When the neutral Pt self-interstitial in SrPt₄ZnSb (strontium platinum zinc antimonide) [P-1] (42-atom cell) is calculated with SOGGA, the density of states within about 0.4 eV of the Fermi level is 0.335 states/eV per atom.

We ran DFT-PBEsol on SrHOI [P6₃mc] and found that its elastic Debye temperature is 209.2 K.

We ran OFR2 on the (0001) surface of Mg3YSc3 [P63/m] (13.1 Å film) and found that its work function is 3.68 eV.

When a neutral Ge vacancy (site 4 of 4) in SnSi₂Ge₃ [P-4m2] (24-atom cell) is calculated with r²SCAN+rVV10, the computed gap between filled and empty levels is 0.000 eV.

When the (110) surface of MnNiN2 [I-42d] (9.0 Å film) is calculated with MS-PBEl, the density of states within about 0.2 eV of the Fermi level is 0.627 states/eV per atom.

We ran PBEsol+DMFT on the (100) face of intermetallic Co₂Al [Cmmm] (6.0 Å film) and found that its largest lasting moment of a d shell in the paramagnet is 1.337 μB, its largest instantaneous moment of a d shell is 1.776 μB and its mass enhancement of the quasiparticles is 2.859.

We ran HISS on the (10-10) face of CoAl₆Ge₂ (cobalt aluminum germanide) [P-62m] (23.0 Å film) (remark: doubtful: it includes the strain energy of another functional's geometry) and found that its surface energy is 0.84 J/m².

When intermetallic Y₂Fe₃Al [R-3m] is calculated with DFT-HSE06, the density of states within about 0.4 eV of the Fermi level is 0.604 states/eV per atom, the spin polarisation near the Fermi level is -20.46 % and the largest spin moment on one atom is 2.752 μB.

We ran DFT-r2SCAN on the (100) face of intermetallic Au₈Sn [I4/mmm] (8.8 Å film) and found that its density of states within about 0.2 eV of the Fermi level is 0.298 states/eV per atom.

We ran DFT-r2SCAN on a Ti-for-vanadium substitution in vanadium(II) sulfide (VS) [P-6m2] (1 in 18) and found that its density of states within about 0.4 eV of the Fermi level is 0.697 states/eV per atom.

When a neutral C interstitial defect in intermetallic ZrCuAl₂ [P4/mmm] (32-atom cell) is calculated with r²SCAN+SOC, the density of states within about 0.4 eV of the Fermi level is 0.338 states/eV per atom.

We ran DFT-r2SCAN on a P-for-C substitution (site 3 of 3) in ordered Ge₀.₇₅Si₀.₂₅C [Cm] (1 in 16) and found that its lattice constant a is 6.557 Å, its lattice constant b is 6.691 Å, its lattice constant c is 5.524 Å, its mean distance from the doped site to its nearest neighbour is 1.854 Å and its change in volume per atom is 3.783 %.

When Mg3La4Ag [P4/mmm] is calculated with OFR2, the density of states within about 0.4 eV of the Fermi level is 1.065 states/eV per atom.

When a neutral As vacancy in KAs₄O₆Br [P6/mmm] (36-atom cell) is calculated with BLYP+D3 (remark: doubtful: the moment doesn't fit the electron count, so bands are partly filled on this k-mesh), the net spin moment of the cell is 2.888 μB and the largest spin moment on one atom is 0.313 μB.

When YRhPtSi2 [Cmme] is calculated with DFT-HSE06, the density of states within about 0.4 eV of the Fermi level is 0.259 states/eV per atom.

When Bi substituting for Si in Sn3Si3N8 [P-6] (1 in 6) is calculated with mBJ (remark: doubtful), the computed widest gap near the Fermi level is 0.672 eV.

We ran DFT (LDA) on a neutral Te vacancy in a sheet of SnTeS₄ (36-atom cell) and found that its ionization potential is 6.32 eV.

We ran WC on the (110) face of intermetallic Au₅Zn₄Al [P4/mmm] (4.5 Å film) and found that its work function is 4.51 eV.

When the (11-20) face of ScVO₃ (scandium vanadium oxide) [R-3] (10.3 Å film) is calculated with DFT-PBEsol, the surface energy is 1.39 J/m².

When the (100) surface of InGaN2 [Pmc21] (8.3 Å film) is calculated with DFT-PBEsol, the computed band gap is 0.68 eV. Experimentally, In0.5Ga0.5N (alloy, wurtzite, P63mc) has a band gap of 1.75 eV (film, 295 K, optical absorption).

When intermetallic MgCu₂Zn₄ [R-3m] is calculated with WC, the density of states within about 0.2 eV of the Fermi level is 0.186 states/eV per atom.

We ran B3PW91 on Bi substituting for Se in Ba3In2O5Se [P4/mmm] (1 in 4) (remark: doubtful: the step to a band edge, which was taken from another method's bands, may not hold here) and found that its computed gap between filled and empty levels is 0.000 eV.

When Y₃MnAlS₇ (yttrium manganese aluminum sulfide) [P6₃] is calculated with HSE12, the net spin moment of the cell is 10 μB and the largest spin moment on one atom is 4.486 μB.

We ran MACE-MPA-0 (machine-learned potential) on intermetallic Mg₆Pt₈ZnCd [Cmmm] and found that its shear modulus (Hill average) is 58.29 GPa, its Young's modulus (Hill average) is 152.4 GPa, its highest zone-centre vibration of the computed cell is 318.9 cm⁻¹, its energy of mixing from Mg3Pt4Zn and Mg3Pt4Cd in the I4/mmm structure is 4.825 meV/atom, its Poisson's ratio (Hill average) is 0.307 and its longitudinal speed of sound in a polycrystal is 4.128 km/s.

When a Sn-for-Al substitution (site 1 of 3) in intermetallic FeAl₆ [Cmcm] (1 in 24) is calculated with r²SCAN-L, the density of states within about 0.4 eV of the Fermi level is 0.345 states/eV per atom.

When an I-for-Te substitution in Ir₂AuTe₄ (iridium gold telluride) [Fd-3m] (1 in 32) is calculated with DFT-PBEsol, the density of states within about 0.4 eV of the Fermi level is 0.362 states/eV per atom.

We ran vdW-DF-C09 on the (110) face of intermetallic MgLaYAg [P4mm] (10.6 Å film) and found that its computed band gap is 0.00 eV.

We ran DFT-PBEsol on CrTaF6 [P4/mmm] and found that its net moment is 0.29 μB per atom.

We ran r²SCAN+D3(BJ) on a freestanding sheet of V₂MoTe₆ (vanadium molybdenum telluride) [C2/m] (2 layers) and found that its mean distance to the nearest neighbour is 2.623 Å, its height between the outermost atoms is 10.74 Å and its mean spacing of the layers is 6.899 Å.

When the (010) face of intermetallic TiMo₆ [Fmmm] (11.1 Å film) is calculated with N12 (remark: doubtful: it includes the strain energy of another functional's geometry), the surface energy is 2.95 J/m².

We ran MACE-MPA-0 (machine-learned potential) on a Ba-for-Rb substitution (next to 2 Br and 4 Cl) in ordered RbCl₀.₇₅Br₀.₂₅ [I4/mmm] (1 in 16) and found that its substitution energy is -0.34 eV.

When Sn₂TiO₄ (tin titanium oxide) [P4₂/mbc] is calculated with r²SCAN+D3(BJ)-ATM, the computed widest gap near the Fermi level is 1.197 eV and the computed gap between filled and empty levels is 1.197 eV. In the lab, it shows an optical gap of 1.5 eV (roughly, the onset of the photovoltage, at an unstated temperature, by surface photovoltage spectroscopy, on a powder).